Calculated properties

PBEsol gives hexagonal Pd3Zn (space group P-6m2, hexagonal) an electrical resistivity at 300 K of 5.8 μΩ-cm.

PBEsol predicts that orthorhombic Ni2SiY2 (space group Immm, orthorhombic) (lattice parameters set to Sc2Ni2Si values) has an electrical resistivity at 300 K of 26.2 μΩ-cm.

r2SCAN gives tetragonal AlPd2Zn (space group P4/mmm, tetragonal) (lattice parameters set to Pd2AuAl values) an electrical resistivity at 300 K of 13.4 μΩ-cm.

PBEsol gives orthorhombic CNNbZr (space group Pmm2, orthorhombic) an electrical resistivity at 300 K of 25.4 μΩ-cm.

Measurements on Pt2Si (I4/mmm) find a resistivity of 35.2 μΩ cm (film, 295 K, four-point probe). r2SCAN gives tetragonal Pt2Si (ε_[001] = -2%, uniaxial) an electrical resistivity at 300 K of 4.5 μΩ-cm.

r2SCAN gives orthorhombic MoV2 (space group Fmmm, orthorhombic) an electrical resistivity at 300 K of 11.6 μΩ-cm.

PBEsol predicts that orthorhombic Al9HfNbW (space group Fmm2, orthorhombic) (remark: doubtful) has an electrical resistivity at 300 K of 42.0 μΩ-cm.

PBEsol gives cubic AgNiP (space group F-43m, cubic) an electrical resistivity at 300 K of 17.4 μΩ-cm.

r2SCAN gives rhombohedral HfN2TiZr (space group R3m, rhombohedral) an electrical resistivity at 300 K of 38.7 μΩ-cm.

PBEsol predicts that rhombohedral BHfNNb (space group R3m, rhombohedral) (lattice parameters set to HfNbCN values) has an electrical resistivity at 300 K of 21.5 μΩ-cm.

r2SCAN gives tetragonal CuInSn (space group P4_2/mmc, tetragonal) an electrical resistivity at 300 K of 8.1 μΩ-cm.

r2SCAN predicts that trigonal BaLa2Se3 (space group P-3m1, trigonal) has an electrical resistivity at 300 K of 42.2 μΩ-cm.